Compound, Space group, Theory, Calculated energy gap [eV], measured
LiRh6B4, P-6m2, r²SCAN, 0.0, -
antimony selenoiodide (SbSeI), Pmn21, HSE, 1.0, SbSeI (Pnma): optical gap = 1.63 eV (optical absorption)
barium hexafluorogermanate (BaGeF6), R-3m, HSE, 8.6, -
Br4PSZr4, Pm, LDA, 0.0, -
LiPSr, P63/mmc, HSE, 2.0, -
B2GaRh5Sc2, P4/mbm, r²SCAN, 0.0, -
H3NbYZr, P4/nmm, r²SCAN, 0.0, -
ordered SrMg1.2Hg0.8P2, C2/m, r²SCAN, 1.0, -
BaSrNH, R3m, DD-r2SCANH with spin-orbit coupling, 3.0, -
Al4Ga2O9, C2/c, HSE, 6.3, -
ordered Na0.25Li0.75BF4, P2/m, r²SCAN, 9.4, -
SrCaTi2O6, Pmn21, HSE, 3.8, -
Cs2MgCdCl6, P-3m1, HSE, 5.7, -
Al3CdSr2, R-3m, r²SCAN, 0.0, -
niobium oxide dichloride (NbOCl2), C2, HSE, 1.8, -
1T-TiTe2, P-3m1, r2SCAN+D3, 0.0, "band gap = 0 eV (metallic, no gap)"